DFT results

Compound  Symmetry  Case  Functional  Theoretical band gap [eV]  measured
Y3Fe5O12  Ia-3d  -  r²SCAN+D4  1.5  band gap = 3.0 eV
SnSr2S3F2  Pnma  r²SCAN-relaxed geometry  G0W0 from r²SCAN, plus r²SCAN's shift by spin-orbit coupling  3.9  SnSr2S3F2 (orthorhombic): band gap = 3.06 eV
Cu3Ba2NaS5  C2/m  r²SCAN-relaxed geometry  GLLB-SC  1.6  -
monoclinic lanthanum vanadate  -  -  revPBE+D3  3.5  band gap = 3.5 eV (monoclinic monazite, powder)